First-principles data

Compound	Space group	Case	Method	Remark	Result	measured
NiS (nickel monosulfide)	R-3m	-	MACE-MPA-0 (machine-learned potential)	-	bulk modulus K 136 GPa	NiS (NiAs type, P63/mmc): bulk modulus = 156 GPa (isothermal, powder XRD)
MgPt	P213	-	GGA-PBE	-	cell volume per atom 16.5 Å³/atom	-
hexagonal diamond Si	P63/mmc	+3% biaxial strain in the (0001) plane	EDIP (force field)	-	strain-induced change in total energy 24.15 meV/atom; half-trace of the in-plane stress tensor (compression negative) 6.258 GPa	-
N5 Nb1 Ti3 Zr1	I4mm	(001) plane strained biaxially by -3%	GGA-PBE	-	computed band-gap energy 0.00 eV	-
Ba3W2O9	R-3c	-	GGA-PBEsol	-	mh* (harmonic average over directions) 3.211 m₀	-
Ga1 In1 N1 Sb1	P3m1	-	PET-OMat-S (machine-learned potential)	-	lowest q = 0 optical phonon frequency ν_opt (minus sign if imaginary) 51.35 cm^-1	-
Hf1 O8 Ti3	C222	uniaxial [100] strain of +2.25%	LDA	-	strain-induced change in total energy 2.886 meV/atom; uniaxial tensile stress (negative in compression) 3.576 GPa	-
Ge1 I2 La1 Y1	-	2D sheet	r²SCAN	-	average electron effective mass 0.30 m₀	-
O2 Sn1 Sr1	Cmc21	-	LDA	-	mh* (harmonic average over directions) 0.428 m₀	-
L12 AuAg3	Pm-3m	-	r²SCAN	-	cell volume per atom 17.4 Å³/atom	-
CdI2-type magnesium iodide	P-3m1	-	GW (G0W0 from PBE)	-	computed band-gap energy 5.21 eV	-
Eu1 Ru1 Si1	Pnma	-	PBE+U	-	cell volume per atom 19.2 Å³/atom	-
Bi2Te3 (bismuth(III) telluride)	-	2D sheet	HSE	-	computed band-gap energy 1.45 eV	-
orthorhombic BaI2	Pnma	-	GGA-PBE	-	first-shell I bond distance (max.) 3.646 Å	-
Mo1 Se4 Zr1	P-6m2	-	GFN1-xTB (tight binding)	doubtful: it relaxed to a cell whose proportions differ from the given one's by over 8%	computed band-gap energy 0.10 eV	-
Ca1 Ga1 O4 Y1	I4mm	-	LDA	-	computed lowest direct bandgap 4.106 eV	-
Hf1 Mo1 N2	P-3m1	uniaxial [1-100] strain of +1.5%	optB88-vdW	doubtful	Fermi-surface average of vF 3.346 10⁵ m/s	-
Na2 Pb1 S4 Sr1	I-42m	using the Na2SrGeS4 cell parameters	r²SCAN	-	average nearest-neighbor distance 2.593 Å; avg. NN distance at the Pb site (4 neighbors) 2.477 Å	-
Ba1 Cd1 F4	R-3m	-	PET-MAD-S 1.6 (machine-learned potential)	-	second-order elastic constant C44 29.97 GPa	-
Br4 K1 Li1 Pd1	Pmmm	-	GGA-PBE	doubtful	mh* (harmonic average over directions) 1.944 m₀	-
Al2 In1 N6 Y3	P3m1	-	PET-MAD-S 1.6 (machine-learned potential)	-	second-order elastic constant C44 42.91 GPa; Poisson's ratio νH in the Hill approximation 0.346; isotropic aggregate VP 6.447 km/s; aggregate shear-wave velocity VS 3.127 km/s; Debye temperature from elastic constants 423.6 K	-
Fe2 O6 Ru1 Sc1	R3	-	PET-OMat-S (machine-learned potential)	-	G_VRH 64.01 GPa; E_VRH 172.4 GPa; second-order elastic constant C11 279.9 GPa; second-order elastic constant C12 156.0 GPa; second-order elastic constant C13 147.9 GPa; second-order elastic constant C33 231.7 GPa	-
Bi4 I1 O4 P1	C2/m	(001) plane strained biaxially by +1.5%	GGA-PBEsol	-	computed band-gap energy 0.28 eV	-
Nb2VRe	P2/m	+2% uniaxial strain along [010]	GGA-PBEsol	-	average DOS within approximately ±0.2 eV of the Fermi level 0.766 states/eV per atom; Fermi-surface average of vF 4.894 10⁵ m/s; strain-induced change in total energy 4.199 meV/atom; uniaxial tensile stress (negative in compression) 4.139 GPa	-
Cs2NaFeF6	Fm-3m	-	GGA-PBE	-	maximum site-projected spin moment 3.942 μB	-
C8 Hf2 Ta3 V3	Pm	(100) plane strained biaxially by +3%	GGA-PBEsol	-	cell volume per atom 11.1 Å³/atom	-
NaCl-type lanthanum monoselenide	-	-	GGA-PBEsol	-	average DOS within approximately ±0.2 eV of the Fermi level 0.587 states/eV per atom; Fermi-surface average of vF 6.970 10⁵ m/s	-
2H-ScCuO2	P63/mmc	-	r²SCAN	-	cell volume per atom 12.7 Å³/atom	volume = 12.79 Å³/atom (250 K, diffraction)
MnSb (manganese antimonide)	P63/mmc	initialized in the P63/mmc phase	GGA-PBEsol	-	heat of formation 0.00 eV/atom	formation enthalpy = -27.2 kJ/mol (hexagonal, 298 K)
Ge2 O8 Sr2 V1	P4bm	-	PBE+U	-	heat of formation -2.64 eV/atom	-
Ba3 Rb2 Sr3	R3m	-	AM05	-	computed band-gap energy 0.00 eV	-
C1 Hf1 N4 Zr4	R3m	-	PET-MAD-S 1.6 (machine-learned potential)	-	heat of formation -1.82 eV/atom	-